Within GGA-PBEsol, TcRh2 (P-6m2, hexagonal) is found to have an electrical resistivity at 300 K of 9.4 μΩ·cm. Heusler ScPd2Ga was studied in r2SCAN meta-GGA, where its mass density equals 8.55 g/cm3, its ΔE vs. competing phases equals -12 meV/atom, its E_coh equals 4.65 eV atom⁻¹ and its density of states at the Fermi level equals 0.47 per eV per atom. Within r²SCAN, for the best-conducting or the mean polarisation, YSbTe (P4/nmm, tetragonal) (remark: above a zero of ε1 at 2.01 eV that is too damped to count) is found to have an energy ħω_pl of the lowest plasma resonance (highest-conductivity or mean polarisation) of 16.34 eV. LuCI (P21/c) was studied in r²SCAN+rVV10, where its formation energy equals -0.96 eV atom⁻¹. Within r²SCAN, harmonic, Zr4BSe3 (R3m, rhombohedral) is found to have a lowest zone-centre optical mode frequency calculated with r2SCAN (negative if imaginary) of 92 cm⁻¹, a highest optical phonon frequency at the Gamma point calculated with r2SCAN without LO/TO splitting of 529 cm⁻¹, a lowest r2SCAN phonon frequency at zone-boundary points q = G/2 (negative if imaginary) of -40 cm⁻¹, a r²SCAN minimum phonon frequency (negative if imaginary, otherwise set to 0) of -40 cm⁻¹ and a highest phonon frequency calculated with r2SCAN of 575 cm⁻¹. Within r2SCAN meta-GGA, BaPdO2 (Cmcm, orthorhombic) is found to have a mass density of 6.02 g/cm3 and an E_coh of 4.76 eV atom⁻¹. Within Boltzmann equation in r²SCAN, wolframite-type ScTaO4 (temperature: 300) is found to have an average lattice thermal conductivity at 300 K (r2SCAN) of 9.6 W m⁻¹ K⁻¹, a smallest principal value of the lattice thermal conductivity tensor at 300 K from the Boltzmann transport equation with r²SCAN of 7.05 W m⁻¹ K⁻¹, an anisotropy factor κ_lat(max)/κ_lat(min) at T = 300 K from the BTE with the r2SCAN meta-GGA of 1.71, an average frequency-normalised phonon linewidth at 300 K (Boltzmann transport, r2SCAN) of 1.6 % and a wave-like tunneling fraction of the lattice thermal conductivity at 300 K from the Boltzmann transport equation with r2SCAN of 4 %. Cs2CF6 (Fm-3m, cubic) was studied in HSE06 hybrid DFT, where its magnetic moment per atom equals 0.00 μB per atom. LiCuSnSe3 (Cm, monoclinic) was studied in HSE06 hybrid DFT, where its formation energy equals -0.66 eV atom⁻¹. Within r²SCAN, averaged at 300 K, Ac2ZnO4 (P4/nmm, tetragonal) is found to have a ⟨m_h*⟩ of 0.80 mₑ. Within r2SCAN meta-GGA, K2Be(CO3)2 (C2, monoclinic) is found to have a high-frequency dielectric constant of 2.21, a frequency of the lowest-lying optical mode of 76 cm⁻¹, a highest optical phonon frequency for q → 0 including the nonanalytic term of 1617 cm⁻¹ and a Pekar factor 1/ε_∞ − 1/ε_0 of 0.263. CaIn2Te (P4/mmm) was studied in GGA-PBEsol, where its mean atomic volume equals 29.3 A^3/atom. Within r2SCAN meta-GGA, Sr7Ti9P4O16 (Amm2, orthorhombic) is found to have a formation energy of -2.87 eV atom⁻¹. CaNiIn2 (Cmcm, orthorhombic) was studied in r2SCAN meta-GGA, where its width of the hyperbolic energy window equals 0.00 eV, its CIELAB chroma C*_ab equals 3, its lightness in CIE L*a*b* colour space equals 77, its CIELAB a* equals -1, its yellowness (b*) equals -3 and its lowest plasma energy ħω_p over all polarisations equals 3.68 eV. Within GGA-PBEsol, Na3AlH6 (R-3, rhombohedral) is found to have a mass density of 1.50 g/cm3. When Na3AlH6 (P21/c) is measured, the density is 1.455 g/cm³. Within DFT-LDA, SrCo2P2 (I4/mmm, tetragonal) is found to have a formation energy of -0.97 eV atom⁻¹. Within r2SCAN meta-GGA, KLu2F7 (Cmmm, orthorhombic) is found to have a mass density of 5.40 g/cm3, a ΔE vs. competing phases of 33 meV/atom and an E_coh of 5.69 eV atom⁻¹. Within HSE06 hybrid DFT, MgGa2As2Se2S2 (P-3m1) is found to have a calculated energy gap of 0.99 eV. Within r²SCAN+rVV10, averaged at 300 K, rock-salt GaN (Fm-3m) is found to have a ⟨m_h*⟩ of 0.62 mₑ. In the lab, GaN (hexagonal, P63mc) shows a hole mass of 0.6 m_e (298 K). Li2MgSiSe4 (I-4, tetragonal) was studied in r2SCAN meta-GGA, where its formation energy equals -1.14 eV atom⁻¹. CuBr-IV (temperature: 300, bands: hse06, carriers: holes, doping: 19) was studied in r²SCAN's bands fitted to HSE06's (with spin-orbit coupling), where its SOC-included HSE06 gap of the input bands equals 2.35 eV. RbLaO2 (R-3m, rhombohedral) (temperature: 300) was studied in r2SCAN meta-GGA, where its κ_L along the highest-κ direction at 300 K (r2SCAN, BTE) equals 5.46 W m⁻¹ K⁻¹, its κ_lat along the lowest-conductivity axis (T = 300 K, r²SCAN) equals 2.37 W m⁻¹ K⁻¹, its lattice thermal conductivity anisotropy κ_max/κ_min at 300 K (r2SCAN) equals 2.3, its average lattice thermal conductivity κ_L at 300 K without isotope scattering (Boltzmann transport equation, r2SCAN) equals 4.44 W m⁻¹ K⁻¹, its mean relative phonon linewidth at 300 K (r2SCAN) equals 3.2 % and its fractional four-phonon contribution to the inverse lifetime of heat-carrying phonons at 300 K from Boltzmann transport theory at the r2SCAN level equals 14 %. Within r2SCAN meta-GGA, cubic CsSnCl3 (Pm-3m, cubic) is found to have a minimum direct band gap in r2SCAN (starting point of the model) of 0.84 eV. In the lab, it shows an optical gap of 2.83 eV (at room temperature, by diffuse reflectance, on a powder). Within time-dependent LDA, Li4BrCl3 (Pm-3m, cubic) is found to have a position of the main maximum of −Im(1/ε) in TD-DFT of 21.6 eV.